orthorhombic BaI2 (Pnma), +0.75% uniaxial strain along [100]; DFT (PBE); calculated smallest direct gap: 3.504 eV
PdReSe4 (P3m1, No. 156), at 1.5 GPa; rev-vdW-DF2; volume: 20.4 Å³ per atom
La2NiZnBi4 (P-4m2), at 4 GPa; LAK; density of states within about 0.2 eV of the Fermi level: 0.406 states/eV per atom
GaAl (C2/m, No. 12), +3% biaxial strain in the (001) plane; DFT (PBEsol); mean Fermi velocity: 13.27 10⁵ m/s; energy relative to the unstrained cell: 10.70 meV/atom; mean in-plane stress, positive in tension: 2.839 GPa
Lu2Sn2O7 (lutetium stannate) (C2/m, No. 12); DFT (PBEsol); transverse speed of sound in a polycrystal: 2.317 km/s; elastic Debye temperature: 311.8 K
WSSe (P-6m2, No. 187); PBE+D3(BJ); calculated band gap: 0.85 eV; vs expt.: WSSe (P3m1): optical gap = 1.84 eV (film, 1 layer, photoluminescence band centre)
WMoSe2Te2 (P-6m2); SevenNet-0+D3(BJ) (machine-learned potential); elastic constant C44: 9.47 GPa
trigonal Se (P3221), -2.25% uniaxial strain along [11-20], other dimensions held; rev-vdW-DF2; hole mass (harmonic mean over directions): 0.223 m_e; energy relative to the unstrained cell: 1.699 meV/atom; uniaxial stress, positive in tension: -0.890 GPa; vs expt.: unstrained Se (trigonal, P3121): hole mass = 1.4 m_e (density-of-states)